Computed values

| Crystal | Space group | System | Functional | Remark | Result | observed |
|---|---|---|---|---|---|---|
| orthorhombic Mo₂S₃Se | Pmn2₁, No. 31 | +1.5% (010) biaxial strain | PBE+D3(BJ) | - | mean atomic volume 18.4 Å^3/atom | - |
| cubic K₄CoNi₃F₁₂ | Im-3m, No. 229 | - | PBE+U | - | a-axis lattice constant 8.157 Å | - |
| triclinic YTaBr₇Cl | P1, No. 1 | -2.4% (100) biaxial strain | DFT (LDA) | - | mean atomic volume 27.4 Å^3/atom | - |
| tetragonal SiGe | I-4m2, No. 119 | - | GFN1-xTB (tight binding) | - | Hill-averaged shear modulus GH 39.54 GPa; E_Hill 101.6 GPa; elastic constant C11 137.1 GPa; elastic constant C12 41.30 GPa; elastic constant C13 59.34 GPa | - |
| monoclinic Sr₂GdAs₂P₄ | P2₁/c, No. 14 | - | PBE+U | - | formation enthalpy -0.74 eV atom⁻¹ | - |
| orthorhombic InB₇N₈ | Cmm2, No. 35 | - | PET-MAD-S 1.6+D3(BJ) (machine-learned potential) | - | mean atomic volume 9.7 Å^3/atom | - |
| orthorhombic AuZn₂Ga₂ | Ccc2, No. 37 | -1.5% (010) biaxial strain | PBE+D3 | doubtful: the k-mesh, or the interpolation on it, may be too coarse | density of states within about 0.2 eV of the Fermi energy 0.294 states/eV per atom | - |
| cubic Lu₄Sb₃P | Pm-3m, No. 221 | - | DFT (PBEsol) | doubtful | Hill-averaged shear modulus GH 48.75 GPa; E_Hill 119.9 GPa; elastic constant C11 187.7 GPa; elastic constant C12 17.13 GPa; elastic constant C44 32.92 GPa; Poisson's ratio νH in the Hill approximation 0.230 | - |
| cubic BaCaFeH₆ | F-43m, No. 216 | - | DFT (PBEsol) | - | mean atomic volume 11.4 Å^3/atom | - |
| Sr3Ni2O5 | Cm | - | PBE+U | - | net magnetic moment μ 0.40 μB per atom | - |
| TiSiC2 | P3m1 | +2% biaxial strain in the (0001) plane | DFT (LDA) | - | mean atomic volume 11.7 Å^3/atom | - |
| rhombohedral ScVAs₂ | R-3m, No. 166 | +1.6% equibiaxial strain in (0001), other strain components zero | DFT (PBEsol) | - | density of states within about 0.2 eV of the Fermi energy 0.962 states/eV per atom; mean Fermi speed 2.050 10⁵ m/s; spin polarization near the Fermi level 75.82 %; maximum site-projected spin moment 1.654 μ_B; E(ε) − E(0) 6.118 meV per atom; mean in-plane normal stress in the tension-positive convention 3.459 GPa | - |
| orthorhombic KCdNiF₆ | Imma, No. 74 | - | DFT (r2SCAN) | - | maximum site-projected spin moment 0.910 μ_B | - |
| Zr2OsCo3 | R-3m | - | MACE-MPA-0 (machine-learned potential) | - | lowest ω_opt(Γ) (< 0 if imaginary) 80.38 1/cm | - |
| W2SeTe3 | P3m1 | -1.6% biaxial strain in the (0001) plane | rev-vdW-DF2 | - | mean in-plane normal stress in the tension-positive convention -2.853 GPa | - |
| hexagonal TaC | P6₃mc, No. 186 | - | DFT (LDA) | doubtful | density of states within about 0.2 eV of the Fermi energy 0.369 states/eV per atom | - |
| orthorhombic perovskite BaTiO₃ | - | +1% (100) biaxial strain | DFT (PBEsol) | without LO-TO splitting | highest phonon wavenumber at q = 0 (without LO–TO splitting) 534 1/cm | unstrained BaTiO3 (Amm2): highest zone-centre phonon = 532 cm⁻¹ (Raman scattering) |
| rock-salt ZnO | - | - | DFT (PBEsol) | - | static dielectric constant ε0 25.6 | ZnO (hexagonal, P63mc): static permittivity = 8.2 |
| cubic CaBi₂O₄ | Fd-3m, No. 227 | - | DFT (PBE) | without LO-TO splitting | highest phonon wavenumber at q = 0 (without LO–TO splitting) 487 1/cm | - |
| rhombohedral In₄BAsSb₄ | R-3m, No. 166 | - | PET-OMAD-S (machine-learned potential) | - | mean atomic volume 23.9 Å^3/atom | - |
| hexagonal InScO₃ | P6₃/mmc, No. 194 | - | PBE0 | - | computed band gap 4.66 eV | - |
| rhombohedral GeSi₇ | R3m, No. 160 | +3% uniaxial strain parallel to [0001] | DFT (PBEsol) | - | hole effective mass mh* harmonically averaged over directions 0.198 mₑ; E(ε) − E(0) 9.596 meV per atom; axial stress under uniaxial loading (tensile positive) 5.034 GPa | - |
| hexagonal Ru₂Ga | P6₃/mmc, No. 194 | - | DFT (PBEsol) | - | formation enthalpy 0.06 eV atom⁻¹ | - |
| monoclinic Ge₅SSe₂Te₂ | Cm, No. 8 | - | hybrid DFT (HSE06) | - | computed band gap 0.54 eV | - |
| tetragonal Ag₂Cu₂Al₃ | I4mm, No. 107 | +1% (001) biaxial strain | DFT (r2SCAN) | - | density of states within about 0.2 eV of the Fermi energy 0.202 states/eV per atom; E(ε) − E(0) 0.848 meV per atom; mean in-plane normal stress in the tension-positive convention 0.945 GPa | - |
| MgSr2TeO6 | P4/mmm | - | DFT (r2SCAN) | - | mean atomic volume 12.9 Å^3/atom | - |
| trigonal In₃NPAs | P3m1, No. 156 | - | DFT (r2SCAN) | - | crystallographic density Dx 5.606 g cm⁻³; average distance from each atom to its closest neighbor 2.392 Å; a-axis lattice constant 4.022 Å; c 19.64 Å; mean first-shell distance at the In site 2.462 Å | - |
| hexagonal MoReS₄ | P-6m2, No. 187 | - | rev-vdW-DF2 | - | mean atomic volume 17.6 Å^3/atom | - |
| In3Ga3S2Se4 | - | sheet | PBE+D4 | doubtful: it includes the strain energy of another functional's geometry | formation enthalpy -0.47 eV atom⁻¹ | - |
| TiBi | P63/mmc | - | DFT (LDA) | - | density of states within about 0.2 eV of the Fermi energy 0.957 states/eV per atom; mean Fermi speed 2.186 10⁵ m/s | - |
| orthorhombic Hg₄SSeTe₂ | Pmm2, No. 25 | - | PET-MAD-S 1.6 (machine-learned potential) | without LO-TO splitting | highest phonon wavenumber at q = 0 (without LO–TO splitting) 160 1/cm | - |
| tetragonal Zr₃HfO₈ | P4/mmm, No. 123 | at 4.5 gigapascals | r2SCAN+SOC | - | hole effective mass mh* harmonically averaged over directions 0.718 mₑ | - |